ilmenite-type CoTiO3: theory against experiment

### Curie-Weiss temperature
| source | value | notes |
|---|---|---|
| r2SCAN+U | 28 K | calculated |
| measured | -3 K | ilmenite, dc susceptibility |

### Néel temperature
| source | value | notes |
|---|---|---|
| r2SCAN+U | 36 K | calculated |
| measured | 38 K | from the dielectric permittivity, on a single crystal |
| measured | 37 K | ilmenite |

### Band gap
| source | value | notes |
|---|---|---|
| DFT-LDA | 0.00 eV | calculated |
| PBEsol-1/2, on the r2SCAN+U structure | 0.12 eV | calculated |
| PBE+U | 2.02 eV | calculated |
| r2SCAN meta-GGA | 1.04 eV | calculated |
| PBE0 | 4.54 eV | calculated |
| G₀W₀@HSE06, on the r2SCAN+U structure | 3.96 eV | calculated |
| rSCAN | 0.91 eV | calculated |
| TASK, on the r2SCAN+U structure | 1.03 eV | calculated |
| SCAN+rVV10 | 1.38 eV | calculated |
| GGA-PBE | 0.00 eV | calculated |
| HSE06 hybrid DFT | 3.67 eV | calculated |
| RPBE | 0.38 eV | calculated |
| LAK | 1.52 eV | calculated |
| GGA-PBEsol | 0.00 eV | calculated |
| measured | 2.25 eV | - |
| measured | 2.88 eV | powder, diffuse reflectance |
| measured | 2.2 eV | - |

### Lattice constant a
| source | value | notes |
|---|---|---|
| vdW-DF3-opt2 | 5.019 Å | calculated |
| GGA-PBEsol | 4.986 Å | calculated |
| revTPSS | 5.065 Å | calculated |
| rev-vdW-DF2 | 5.027 Å | calculated |
| GGA-PBE | 5.063 Å | calculated |
| RPBE | 5.117 Å | calculated |
| r2SCAN meta-GGA | 5.052 Å | calculated |
| PBE0 | 5.057 Å | calculated |
| DFT-LDA | 4.882 Å | calculated |
| optB86b-vdW | 5.025 Å | calculated |
| PBE+U | 5.104 Å | calculated |
| HSE06 hybrid DFT | 5.057 Å | calculated |
| r2SCAN+rVV10 | 5.042 Å | calculated |
| MS2 | 5.062 Å | calculated |
| measured | 5.065 Å | ilmenite |

### Volume
| source | value | notes |
|---|---|---|
| r2SCAN meta-GGA | 10.19 Å³/atom | calculated |
| GGA-PBEsol | 9.915 Å³/atom | calculated |
| RPBE | 10.71 Å³/atom | calculated |
| DFT-LDA | 9.02 Å³/atom | calculated |
| PBE+U | 10.55 Å³/atom | calculated |
| rVV10 | 10.49 Å³/atom | calculated |
| r2SCAN+U | 10.35 Å³/atom | calculated |
| PBE0 | 10.26 Å³/atom | calculated |
| vdW-DF2 | 10.99 Å³/atom | calculated |
| HSE06 hybrid DFT | 10.26 Å³/atom | calculated |
| GGA-PBE | 10.36 Å³/atom | calculated |
| revTPSS | 10.23 Å³/atom | calculated |
| r2SCAN+D4 | 10.13 Å³/atom | calculated |
| r2SCAN0 | 10.15 Å³/atom | calculated |
| measured | 10.31 Å³/atom | diffraction |
| measured | 10.27 Å³/atom | diffraction |

### Density
| source | value | notes |
|---|---|---|
| HSE06 hybrid DFT | 5.01 g/cm³ | calculated |
| r2SCAN meta-GGA | 5.04 g/cm³ | calculated |
| r2SCAN+U+rVV10 | 5.01 g/cm³ | calculated |
| r2SCAN+U | 4.97 g/cm³ | calculated |
| r2SCAN+rVV10 | 5.09 g/cm³ | calculated |
| GGA-PBEsol | 5.182 g/cm³ | calculated |
| GGA-PBE | 4.963 g/cm³ | calculated |
| measured | 5 g/cm³ | - |